Relaxed structures from a DFT study of Ga on Zr's site in PbZrO3 (Pbam)

They can include metastable forms and reference structures, such as a clean host or a free molecule. Learned potentials proposed many of the starting structures, and made any amorphous part.

A periodic cell (GaO48Pb16Zr15, charge -1), relaxed in r2SCAN with forces of up to 0.16 eV/Å left:
80
Lattice="-5.9157 0 8.2202 5.9157 0 8.2202 0 11.8259 0" pbc="T T T"
O -0.134 8.946 1.782
O 0.285 2.848 1.912
Ga 1.404 4.488 2.051
Zr -1.391 7.344 2.059
O -0.024 5.837 2.2
O -0.038 11.805 2.401
Pb 1.169 1.677 3.899
O 1.575 4.151 4.048
Pb -1.739 4.457 3.97
O -1.316 1.848 4.106
Pb 1.758 7.25 4.053
O -1.623 7.723 4.112
O 1.316 9.986 4.111
Pb -1.119 10.399 4.173
O -2.942 5.887 5.832
O 2.948 5.916 5.803
O -0.017 11.798 5.861
O 0.036 5.946 6.014
O -2.904 11.786 6.001
Zr -1.518 1.487 6.147
Zr 1.426 4.449 6.139
Zr 1.555 10.381 6.145
O 3.033 11.776 6.056
Zr 4.394 1.488 6.163
Zr -1.416 7.359 6.176
Zr -4.36 10.377 6.186
O 0.166 2.841 6.396
O 3.099 3.058 6.375
O -3.181 8.693 6.355
O -0.193 9.001 6.412
O -2.834 3.033 6.457
O 2.779 8.746 6.456
O -1.176 1.167 8.228
O 4.735 1.221 8.231
Pb 1.212 1.554 8.174
Pb 4.191 4.394 8.203
O 1.78 4.733 8.216
O 4.149 7.017 8.219
O -1.786 7.056 8.221
Pb 1.769 7.466 8.227
Pb -1.175 10.306 8.188
Pb 4.724 10.278 8.22
O -4.716 10.663 8.218
O 1.184 10.691 8.224
Pb -4.68 1.698 8.266
Pb -1.853 4.382 8.286
O -4.205 4.682 8.296
Pb -4.179 7.358 8.28
O -3.119 8.754 10.037
O 2.834 8.783 10.001
O -0.138 8.95 10.006
O 0.234 2.781 10.071
O -2.766 3.112 10.139
O 3.208 3.159 10.103
Zr -1.528 1.443 10.276
Zr 4.38 1.464 10.264
Zr 1.411 4.469 10.275
Zr -1.433 7.394 10.275
Zr 1.541 10.349 10.281
Zr -4.377 10.356 10.277
O -3 0.046 10.421
O 2.901 0.071 10.418
O -0.086 5.843 10.398
O -3.06 5.905 10.568
O 2.927 5.94 10.638
O -0.032 11.791 10.661
Pb -1.897 4.416 12.158
Pb 1.161 1.491 12.292
O -1.312 1.831 12.329
O 1.607 4.09 12.335
O -1.643 7.704 12.318
O 1.336 9.979 12.33
Pb 1.826 7.4 12.418
Pb -1.135 10.365 12.407
O 0.02 0.005 13.998
O 0.055 5.973 14.293
Zr 1.435 4.455 14.384
Zr -1.441 7.361 14.368
O 0.162 2.849 14.631
O -0.228 9.034 14.586

A periodic cell (GaO48Pb16Zr15, charge +1), relaxed in r2SCAN with forces of up to 0.21 eV/Å left:
80
Lattice="-5.9157 0 8.2202 5.9157 0 8.2202 0 11.8259 0" pbc="T T T"
O -0.223 9.018 1.824
Ga 1.448 4.795 2.094
Zr -1.431 7.349 2.055
O -0.08 5.83 2.173
O 0.021 0.107 2.372
Pb -1.797 4.441 4.022
Pb 1.216 1.497 4.068
O -1.26 1.895 4.055
O 1.563 4.231 4.061
Pb 1.812 7.434 4.133
O -1.629 7.741 4.107
O 1.303 10.016 4.11
Pb -1.127 10.262 4.169
O -0.014 0.003 5.803
O -2.968 5.915 5.803
O 2.947 5.934 5.823
O -2.989 0.037 6.007
O 2.941 0.032 6.124
Zr -1.503 1.482 6.128
Zr 1.386 4.459 6.112
O -0.006 5.933 6.115
Zr -4.371 10.338 6.133
Zr 4.362 1.487 6.193
Zr -1.447 7.364 6.16
Zr 1.524 10.377 6.186
O 3.146 3.135 6.323
O -0.222 9.03 6.344
O 0.182 2.819 6.402
O -2.797 3.07 6.445
O -3.133 8.751 6.396
O 2.766 8.753 6.384
Pb -4.607 1.394 8.026
O -1.176 1.11 8.201
Pb 1.168 1.532 8.174
Pb -1.843 4.438 8.223
Pb 4.147 4.356 8.226
O 1.805 4.721 8.224
O -1.808 7.068 8.221
O 4.134 7.067 8.213
Pb -4.192 7.445 8.218
Pb 1.738 7.38 8.2
Pb 4.717 10.221 8.187
Pb -1.257 10.274 8.175
O -4.727 10.628 8.207
O 1.133 10.68 8.22
O 4.786 1.449 8.296
O -4.163 4.88 8.276
O 0.091 2.843 10.048
O -2.918 2.953 10.016
O 2.75 8.702 10.037
O -0.216 8.982 10.01
O -4.415 2.855 10.053
O 3.231 3.129 10.132
O -3.175 8.729 10.08
Zr -1.456 1.326 10.292
Zr 4.253 1.314 10.299
Zr 1.388 4.434 10.283
Zr -1.444 7.367 10.271
Zr 1.471 10.274 10.265
Zr -4.4 10.358 10.271
O -2.992 0.004 10.408
O 0.013 5.932 10.404
O 2.875 11.789 10.4
O -2.974 5.902 10.62
O 2.922 5.924 10.64
O -0.047 11.759 10.649
O -1.364 1.784 12.342
O 1.629 4.095 12.34
Pb 1.768 7.309 12.306
O -1.647 7.754 12.328
O 1.261 9.964 12.333
Pb 1.113 1.569 12.445
Pb -1.904 4.428 12.353
Pb -1.179 10.309 12.414
O -0.015 0.013 14.117
O -0.008 5.912 14.228
Zr 1.43 4.478 14.434
Zr -1.433 7.352 14.38
O 0.233 2.795 14.497
O -0.215 9.017 14.615

A periodic cell (GaO48Pb16Zr15, charge +3), relaxed in r2SCAN with forces of up to 0.14 eV/Å left:
80
Lattice="-5.9157 0 8.2202 5.9157 0 8.2202 0 11.8259 0" pbc="T T T"
O -0.11 8.982 1.822
O 0.361 2.829 1.898
Ga 1.321 4.526 1.854
Zr -1.43 7.35 2.026
O -0.128 5.776 2.132
O -0.045 0.058 2.445
Pb 1.045 1.53 3.726
Pb -1.734 4.474 3.949
O -1.283 1.942 4.061
O -1.572 7.714 4.095
O 1.312 9.957 4.112
O 1.687 3.552 4.215
Pb 1.687 7.387 4.164
Pb -1.205 10.232 4.177
O 3.234 5.521 5.502
O 0.384 0.363 5.555
O -2.83 5.873 5.881
O 0.246 6.051 5.962
O -2.693 11.672 6.006
O 3.198 11.683 6.039
Zr -1.49 1.539 6.132
Zr 1.607 10.396 6.121
Zr 4.422 1.543 6.203
Zr 1.449 4.356 6.25
Zr -1.356 7.336 6.171
Zr -4.309 10.427 6.168
O 2.696 8.639 6.336
O -3.179 8.675 6.334
O -0.301 9.186 6.294
O -2.872 2.975 6.392
O 0.025 2.989 6.575
O 2.981 2.895 6.692
Pb -4.189 7.373 8.13
O -1.283 1.09 8.224
Pb 1.287 1.512 8.156
Pb -4.662 1.634 8.213
Pb -1.768 4.426 8.173
Pb 4.228 4.418 8.243
O -4.166 4.771 8.23
O 1.721 4.85 8.246
O 4.112 7.035 8.156
O -1.712 7.08 8.244
Pb -1.242 10.243 8.187
Pb 4.726 10.295 8.203
O -4.654 10.705 8.233
O 1.124 10.682 8.174
O 4.761 1.178 8.251
Pb 1.754 7.506 8.271
O 2.891 8.885 9.971
O 0.265 2.721 10.059
O -2.657 3.23 10.088
O 3.164 3.188 10.081
O -3.057 8.805 10.085
O -0.067 8.832 10.063
Zr -1.489 1.462 10.213
Zr 4.277 1.472 10.232
Zr 1.367 4.473 10.299
Zr -1.469 7.429 10.32
Zr -4.409 10.321 10.299
Zr 1.502 10.335 10.285
O 2.801 0.137 10.368
O 2.818 6.027 10.577
O -0.432 5.538 10.702
O -3.233 5.801 10.747
O -0.152 11.802 10.733
O -3.24 0.368 10.794
Pb -2.064 4.353 11.929
Pb 1.229 1.527 12.23
O 1.649 4.108 12.326
O -1.677 7.737 12.333
O 1.403 10.028 12.33
O -1.328 2.293 12.375
Pb 1.809 7.454 12.49
Pb -1.178 10.367 12.509
O 0.108 0.114 13.982
O 0.214 6.111 14.297
Zr -1.38 7.365 14.331
Zr 1.444 4.455 14.364
O -0.224 9.056 14.563
O 0.103 2.953 14.736

A periodic cell (GaO48Pb16Zr15, atomic moments summing to 0.9 μB), relaxed in r2SCAN with forces of up to 0.16 eV/Å left:
80
Lattice="-5.9157 0 8.2202 5.9157 0 8.2202 0 11.8259 0" pbc="T T T"
O -0.115 8.929 1.754
O 0.292 2.838 1.894
Ga 1.399 4.482 2.046
Zr -1.388 7.342 2.058
O -0.025 5.826 2.218
O -0.052 11.799 2.405
Pb 1.161 1.637 3.921
O 1.589 4.117 4.045
Pb -1.732 4.464 3.964
O -1.324 1.866 4.105
Pb 1.739 7.266 4.084
O -1.614 7.732 4.11
O 1.315 9.977 4.11
Pb -1.119 10.39 4.196
O 0.008 0 5.831
O -2.919 5.87 5.819
O 2.981 5.885 5.76
O 0.07 5.974 5.993
O -2.885 11.765 5.985
O 3.046 11.765 6.039
Zr 1.422 4.443 6.148
Zr 1.557 10.378 6.149
Zr -1.518 1.487 6.152
Zr 4.394 1.492 6.168
Zr -1.417 7.357 6.175
Zr -4.363 10.372 6.188
O 0.145 2.863 6.41
O 3.091 3.055 6.396
O -3.186 8.685 6.362
O 2.761 8.722 6.441
O -0.22 9.031 6.399
O -2.843 3.026 6.479
O -1.179 1.145 8.225
O 4.736 1.204 8.232
Pb 1.212 1.534 8.178
Pb 4.195 4.391 8.207
O 1.786 4.758 8.213
O -1.784 7.032 8.223
O 4.143 6.999 8.214
Pb 1.763 7.468 8.245
Pb -1.182 10.299 8.212
Pb 4.729 10.285 8.24
O -4.714 10.686 8.218
O 1.185 10.694 8.221
Pb -4.677 1.668 8.262
Pb -1.866 4.387 8.271
O -4.197 4.726 8.295
Pb -4.194 7.367 8.28
O -3.097 8.77 10.022
O 2.852 8.793 9.992
O -0.119 8.934 9.991
O 0.233 2.777 10.052
O -2.757 3.137 10.111
O 3.211 3.165 10.084
Zr -1.529 1.446 10.268
Zr 4.378 1.463 10.267
Zr 1.407 4.462 10.276
Zr -1.432 7.395 10.285
Zr 1.545 10.349 10.285
Zr -4.382 10.352 10.282
O -3.025 0.072 10.436
O 2.883 0.092 10.423
O -0.099 5.826 10.422
O -3.059 5.904 10.598
O 2.918 5.949 10.645
O -0.044 11.791 10.664
Pb -1.931 4.413 12.15
Pb 1.168 1.471 12.29
O -1.32 1.865 12.328
O 1.614 4.078 12.334
O -1.629 7.724 12.321
O 1.335 9.977 12.331
Pb 1.817 7.398 12.422
Pb -1.145 10.367 12.423
O 0.03 0.022 13.989
O 0.073 5.986 14.276
Zr 1.431 4.453 14.381
Zr -1.433 7.365 14.367
O -0.238 9.049 14.593
O 0.151 2.862 14.651

A periodic cell (GaO48Pb16Zr15, charge +2, atomic moments summing to 0.9 μB), relaxed in r2SCAN with forces of up to 0.16 eV/Å left:
80
Lattice="-5.9157 0 8.2202 5.9157 0 8.2202 0 11.8259 0" pbc="T T T"
O -0.097 8.944 1.799
O 0.296 2.832 1.874
Ga 1.315 4.508 1.964
Zr -1.419 7.356 2.042
O -0.124 5.773 2.151
O -0.034 0.028 2.412
Pb 1.103 1.573 3.822
Pb -1.731 4.465 3.938
O 1.613 3.923 4.033
O -1.331 1.887 4.079
O -1.584 7.703 4.107
O 1.321 9.979 4.107
Pb 1.703 7.415 4.157
Pb -1.166 10.292 4.21
O 3.284 5.548 5.516
O 0.182 0.167 5.735
O -2.829 5.853 5.899
O 0.251 6.076 5.982
O -2.776 11.699 6.014
O 3.139 11.719 5.987
Zr -1.516 1.509 6.134
Zr 1.592 10.393 6.139
Zr 4.41 1.544 6.176
Zr 1.448 4.385 6.199
Zr -1.366 7.338 6.181
Zr -4.342 10.401 6.177
O 2.676 8.603 6.332
O -3.189 8.671 6.35
O -0.279 9.139 6.323
O 0.065 2.959 6.442
O -2.886 2.982 6.454
O 2.964 2.924 6.569
Pb 1.274 1.524 8.125
O -1.232 1.138 8.227
O 4.723 1.181 8.222
Pb -4.676 1.659 8.237
Pb -1.805 4.41 8.198
Pb 4.235 4.412 8.228
O 1.716 4.834 8.225
O 4.112 7.025 8.166
O -1.703 7.068 8.249
Pb -4.189 7.34 8.186
Pb -1.212 10.258 8.184
O -4.695 10.689 8.226
O 1.163 10.669 8.202
O -4.181 4.747 8.285
Pb 1.747 7.491 8.274
Pb 4.73 10.29 8.257
O 2.895 8.867 9.986
O 0.305 2.714 10.051
O -2.669 3.215 10.116
O 3.188 3.197 10.094
O -3.058 8.783 10.072
O -0.078 8.864 10.052
Zr -1.483 1.456 10.223
Zr 4.328 1.473 10.236
Zr 1.385 4.457 10.295
Zr -1.467 7.428 10.319
Zr 1.527 10.335 10.295
Zr -4.373 10.354 10.285
O 2.825 0.135 10.396
O -3.087 0.191 10.579
O 2.826 6.009 10.586
O -0.408 5.535 10.735
O -3.16 5.865 10.681
O -0.093 0.002 10.751
Pb -2.056 4.391 11.917
Pb 1.261 1.512 12.211
O 1.652 4.105 12.343
O -1.661 7.749 12.335
O 1.385 10.005 12.337
O -1.358 2.316 12.354
Pb 1.812 7.434 12.496
Pb -1.189 10.368 12.48
O 0.072 0.112 13.952
O 0.22 6.11 14.318
Zr -1.381 7.363 14.343
Zr 1.444 4.45 14.381
O -0.249 9.07 14.568
O 0.084 2.959 14.744

A periodic cell (GaO48Pb16Zr15, charge +3), relaxed in r2SCAN with forces of up to 0.17 eV/Å left:
80
Lattice="-5.9157 0 8.2202 5.9157 0 8.2202 0 11.8259 0" pbc="T T T"
O 0.246 2.83 1.827
O -0.019 8.876 1.806
Ga 1.317 4.47 1.964
O -0.112 5.753 2.119
Zr -1.33 7.342 2.076
O -0.046 11.789 2.307
Pb 1.211 1.574 3.842
O 1.603 4.073 3.984
O -1.341 1.847 4.051
Pb 1.668 7.313 4.099
O -1.666 7.679 4.065
O 1.4 9.975 4.109
Pb -1.744 4.358 4.19
Pb -1.143 10.329 4.16
O 3.251 5.606 5.448
O 0.126 6.018 5.826
O -2.882 5.839 5.869
O 0.029 11.818 5.856
O -2.869 11.714 5.976
O 3.079 11.693 6.016
Zr -1.52 1.465 6.102
Zr 1.44 4.443 6.11
Zr 4.354 1.543 6.174
Zr -1.408 7.338 6.153
Zr 1.507 10.348 6.168
O -2.832 3.035 6.264
O -3.222 8.677 6.343
O -0.321 9.091 6.27
O 0.11 2.942 6.366
O 2.954 2.999 6.595
O 2.473 8.404 6.589
Pb -1.306 10.368 7.999
Pb 1.274 1.526 8.09
O 1.583 5.232 8.15
O -1.283 1.175 8.187
O 4.726 1.222 8.181
Pb -4.683 1.653 8.227
Pb -1.819 4.394 8.182
O -4.23 4.637 8.25
O -1.754 6.975 8.2
O 4.144 6.972 8.169
Pb -4.179 7.408 8.205
O -4.664 10.63 8.179
O 1.105 10.661 8.217
Pb 4.382 4.403 8.255
Pb 4.736 10.333 8.324
Pb 1.95 7.418 8.523
O 0.307 8.308 9.739
O 2.992 8.928 9.813
O 0.273 2.764 9.929
O 3.137 3.213 9.962
O -2.932 8.828 9.974
O -2.726 3.194 10.126
Zr -1.475 1.45 10.194
Zr 4.375 1.507 10.228
Zr 1.559 10.414 10.244
O 2.876 0.096 10.345
Zr 1.392 4.437 10.28
Zr -1.475 7.346 10.261
Zr -4.329 10.367 10.259
O 2.656 6.215 10.389
O -3.017 0.13 10.468
O -3.134 5.907 10.576
O -0.08 11.788 10.672
O -0.453 5.461 10.764
Pb -2.071 4.39 11.89
Pb 1.191 1.546 12.336
O -1.379 2.282 12.322
O 1.672 4.168 12.277
O -1.66 7.804 12.288
O 1.331 9.936 12.25
Pb 1.749 7.426 12.422
Pb -1.271 10.406 12.468
O 0.012 0.099 13.892
O 0.138 6.07 14.303
Zr -1.408 7.345 14.306
Zr 1.504 10.362 14.343
Zr 1.416 4.47 14.383
O -0.332 9.079 14.513
O 0.12 2.887 14.617

A periodic cell (GaO48Pb16Zr15, charge +3), relaxed in r2SCAN with forces of up to 0.17 eV/Å left:
80
Lattice="-5.9157 0 8.2202 5.9157 0 8.2202 0 11.8259 0" pbc="T T T"
O -0.113 8.959 1.837
O 0.341 2.798 1.898
Ga 1.326 4.487 1.909
Zr -1.433 7.33 2.036
Zr 1.496 10.31 2.089
O -0.135 5.745 2.154
O -0.06 0.038 2.456
Pb 1.031 1.527 3.735
Pb -1.733 4.458 3.953
O -1.295 1.931 4.07
O -1.588 7.699 4.104
O 1.3 9.943 4.125
O 1.646 3.589 4.166
Pb 1.674 7.38 4.166
Pb -1.223 10.219 4.18
O 3.237 5.508 5.518
O 0.389 0.364 5.563
O -2.842 5.859 5.912
O 0.237 6.049 5.97
O -2.699 11.656 6.021
O 3.195 11.661 6.046
Zr -1.503 1.529 6.139
Zr 1.599 10.383 6.129
Zr 4.409 1.531 6.205
Zr 1.437 4.35 6.249
Zr -1.37 7.328 6.182
Zr -4.319 10.41 6.18
O -3.191 8.661 6.346
O -0.314 9.18 6.306
O -2.891 2.954 6.404
O 2.685 8.623 6.353
O 0.012 2.984 6.562
O 2.956 2.878 6.662
Pb -4.201 7.332 8.142
O -1.288 1.087 8.233
Pb 1.278 1.503 8.153
Pb -4.67 1.624 8.215
Pb -1.786 4.42 8.19
Pb 4.226 4.409 8.243
O 1.707 4.832 8.247
O 4.109 7.014 8.17
Pb -1.254 10.241 8.192
Pb 4.712 10.286 8.213
O -4.665 10.696 8.245
O 1.115 10.68 8.182
O 4.738 1.162 8.252
O -4.184 4.745 8.262
O -1.715 7.067 8.255
Pb 1.745 7.484 8.287
O 2.888 8.873 9.98
O 0.257 2.706 10.068
O -2.669 3.224 10.106
O 3.161 3.181 10.099
O -3.057 8.802 10.109
O -0.068 8.825 10.075
Zr -1.496 1.457 10.228
Zr 4.274 1.461 10.235
Zr 1.362 4.457 10.309
Zr -1.474 7.421 10.33
Zr 1.498 10.322 10.294
O 2.79 0.129 10.382
O 2.808 6.016 10.584
O -0.434 5.528 10.711
O -0.161 11.795 10.749
O -3.252 0.364 10.809
O -3.225 5.801 10.755
Pb -2.056 4.357 11.941
Pb 1.23 1.509 12.232
O 1.631 4.101 12.342
O -1.679 7.727 12.348
O 1.402 10.016 12.339
O -1.342 2.294 12.382
Pb 1.799 7.441 12.496
Pb -1.19 10.357 12.518
O 0.104 0.107 13.988
O 0.207 6.1 14.33
Zr -1.388 7.357 14.343
Zr 1.436 4.438 14.378
O -0.236 9.051 14.573
O 0.08 2.948 14.757

A periodic cell (GaO48Pb16Zr15, charge +2, atomic moments summing to 0.9 μB), relaxed in r2SCAN with forces of up to 0.19 eV/Å left:
80
Lattice="-5.9157 0 8.2202 5.9157 0 8.2202 0 11.8259 0" pbc="T T T"
O -0.146 8.989 1.812
O 0.172 2.901 1.882
Ga 1.412 4.381 2.049
Zr -1.344 7.284 2.036
O 0.219 5.95 2.184
O 0.113 0.014 2.357
Pb 1.584 7.238 3.918
O 1.622 4.1 4.042
Pb -1.122 10.371 4.013
Pb 1.164 1.644 4.074
O -1.332 1.776 4.112
O -1.536 7.672 4.09
O 1.282 9.973 4.119
Pb -1.774 4.407 4.226
O 2.956 5.96 5.657
O -3.015 5.937 5.897
O -0.181 11.663 5.934
O -3.188 0.151 5.974
O -0.049 5.838 5.974
O 2.761 0.174 6.094
Zr 1.549 10.345 6.131
Zr -1.569 1.415 6.168
Zr 4.342 1.44 6.16
Zr 1.395 4.448 6.176
Zr -1.414 7.38 6.154
Zr -4.378 10.289 6.165
O 0.247 2.748 6.318
O 3.209 3.165 6.312
O -2.719 3.142 6.366
O -3.013 8.844 6.369
O 2.9 8.835 6.525
O -0.05 8.876 6.481
Pb 1.243 1.489 8.146
Pb -1.183 10.304 8.078
O 4.775 1.179 8.174
O 1.782 4.768 8.194
O 4.19 6.993 8.19
Pb -4.227 7.366 8.199
Pb 1.771 7.464 8.194
Pb 4.755 10.268 8.242
O -4.629 10.723 8.224
O 1.203 10.695 8.239
O -1.253 1.168 8.252
Pb -4.65 1.64 8.302
Pb -1.854 4.351 8.281
Pb 4.197 4.394 8.265
O -4.206 4.665 8.305
O -1.703 7.081 8.255
O 0.113 2.865 10.041
O 3.072 3.013 10.001
O 2.792 8.675 10.048
O -2.896 2.986 10.101
O -3.231 8.574 10.078
O -0.268 9.15 10.107
Zr -1.414 7.384 10.24
Zr 1.675 10.377 10.215
Zr -1.473 1.534 10.293
Zr 4.442 1.516 10.251
Zr 1.428 4.442 10.28
Zr -4.334 10.315 10.286
O 3.099 11.766 10.387
O 0.115 6.037 10.49
O 3.054 5.836 10.596
O 0.1 0.039 10.726
O -2.811 5.831 10.763
O -2.58 11.459 10.79
Pb -0.963 10.345 11.968
Pb 1.815 7.343 12.219
O -1.334 2.013 12.346
O 1.651 4.091 12.339
O 1.294 9.925 12.291
Pb -1.977 4.364 12.374
O -1.496 8.249 12.351
Pb 1.276 1.566 12.451
O -0.354 11.522 13.745
O -0.122 5.811 14.144
Zr 1.387 4.455 14.405
Zr -1.428 7.44 14.365
O 0.313 2.652 14.543
O -0.003 8.842 14.807

A periodic cell (GaO48Pb16Zr15, charge +1), relaxed in r2SCAN with forces of up to 0.17 eV/Å left:
80
Lattice="-5.9157 0 8.2202 5.9157 0 8.2202 0 11.8259 0" pbc="T T T"
O -0.095 8.892 1.757
O 0.257 2.833 1.874
Ga 1.286 4.505 1.993
Zr -1.436 7.35 2.046
O -0.144 5.773 2.137
O -0.081 11.773 2.349
Pb 1.178 1.612 3.891
Pb -1.758 4.434 3.931
O 1.592 4.071 4.008
O -1.36 1.834 4.092
O -1.59 7.678 4.108
O 1.301 9.989 4.102
Pb 1.694 7.418 4.153
Pb -1.16 10.335 4.221
O 3.287 5.564 5.535
O 0.024 0.005 5.874
O -2.847 5.833 5.895
O 0.238 6.073 6.002
O -2.879 11.741 5.99
O 3.077 11.744 5.972
Zr -1.53 1.475 6.136
Zr 1.56 10.391 6.149
Zr 4.399 1.536 6.168
Zr 1.44 4.392 6.159
Zr -1.382 7.324 6.183
Zr -4.379 10.382 6.174
O 2.654 8.584 6.319
O -3.2 8.672 6.347
O 0.095 2.911 6.368
O -0.256 9.063 6.352
O 2.956 2.935 6.549
O -2.893 2.983 6.466
Pb 1.265 1.533 8.132
O -1.236 1.184 8.236
O 4.695 1.186 8.21
Pb -4.69 1.675 8.247
Pb -1.844 4.39 8.207
Pb 4.208 4.395 8.233
O 1.692 4.816 8.218
O 4.089 7.019 8.163
O -1.713 7.051 8.248
Pb -4.202 7.34 8.226
Pb -1.193 10.271 8.151
O 1.184 10.648 8.224
O -4.719 10.678 8.211
O -4.204 4.723 8.296
Pb 1.726 7.478 8.253
Pb 4.722 10.288 8.299
O -0.097 8.877 10.038
O 2.885 8.855 9.997
O 0.302 2.703 10.053
O -2.705 3.197 10.128
O 3.175 3.177 10.099
O -3.081 8.763 10.061
Zr -1.49 1.447 10.235
Zr 4.366 1.456 10.252
Zr 1.375 4.442 10.29
Zr -1.485 7.427 10.308
Zr 1.527 10.329 10.302
Zr -4.381 10.371 10.27
O 2.814 0.134 10.421
O -3.026 0.104 10.478
O -3.144 5.894 10.63
O 2.812 5.991 10.588
O -0.411 5.529 10.741
O -0.087 -0.001 10.758
Pb -2.085 4.415 11.912
Pb 1.293 1.473 12.214
O -1.409 2.317 12.346
O 1.646 4.093 12.344
O -1.662 7.75 12.33
O 1.341 9.978 12.337
Pb 1.806 7.416 12.504
Pb -1.199 10.357 12.459
O 0.025 0.095 13.93
O 0.209 6.101 14.311
Zr -1.395 7.357 14.346
Zr 1.431 4.44 14.381
O -0.268 9.06 14.577
O 0.073 2.946 14.736

A periodic cell (GaO48Pb16Zr15, charge +1), relaxed in r2SCAN with forces of up to 0.14 eV/Å left:
80
Lattice="-5.9157 0 8.2202 5.9157 0 8.2202 0 11.8259 0" pbc="T T T"
O -0.294 9.072 1.823
O 0.204 2.926 1.956
Ga 1.472 4.45 2.125
Zr -1.431 7.387 2.058
O 0.314 6.208 2.522
O 0.058 11.801 2.511
Pb 1.892 7.324 3.725
Pb 1.182 1.71 4.003
Pb -1.302 10.396 3.998
O -1.319 1.826 4.133
O 1.597 4.118 4.081
O -1.684 7.726 4.135
O 1.37 9.486 4.15
Pb -1.804 4.453 4.284
O 2.517 6.319 5.612
O -0.122 11.639 5.839
O -3.123 5.982 5.905
O 2.875 0.043 6.012
O -3.042 0.078 5.978
Zr 1.351 4.478 6.133
O -0.259 5.724 6.057
Zr -1.535 1.455 6.164
Zr 4.335 1.47 6.189
Zr -1.453 7.393 6.175
Zr 4.429 7.44 6.153
Zr 1.51 10.332 6.156
Zr -4.389 10.377 6.167
O 3.205 3.237 6.322
O 0.229 2.772 6.365
O -2.76 3.129 6.378
O -3.073 8.815 6.44
O -0.061 8.829 6.559
O 2.936 8.914 6.651
Pb -1.192 10.321 8.125
Pb 4.647 10.307 8.146
O -1.208 1.154 8.231
O 1.801 4.776 8.18
O -1.822 7.046 8.247
O 4.172 6.965 8.231
Pb -4.212 7.42 8.168
Pb 1.709 7.475 8.178
O -4.659 10.598 8.25
O 1.196 10.696 8.225
O 4.725 1.255 8.252
Pb 1.194 1.574 8.254
Pb -4.699 1.764 8.306
Pb -1.869 4.382 8.288
Pb 4.179 4.38 8.251
O -4.283 4.644 8.354
O 0.105 2.888 10.019
O 3.041 2.999 10.054
O -3.296 8.554 10.132
O 2.746 8.694 10.091
O -0.221 9.037 10.055
O -2.848 3.049 10.175
Zr -1.352 7.375 10.227
Zr -4.432 10.361 10.245
Zr -1.544 1.449 10.29
Zr 4.38 1.514 10.301
Zr 1.441 4.434 10.292
Zr 1.536 10.392 10.274
O 0.066 5.97 10.399
O 3.072 11.746 10.446
O -2.904 11.711 10.501
O 0.033 0.03 10.65
O 3.045 5.847 10.632
O -2.952 5.839 10.653
Pb -1.841 4.291 12.258
Pb 1.802 7.428 12.261
O -1.716 7.754 12.294
O 1.35 9.993 12.332
Pb -1.174 10.409 12.27
O -1.328 1.812 12.354
O 1.547 4.13 12.366
Pb 1.162 1.538 12.479
O -0.086 11.774 14.069
O -0.251 5.788 14.297
Zr 1.33 4.503 14.43
O 0.225 2.754 14.583
O -0.13 8.911 14.619
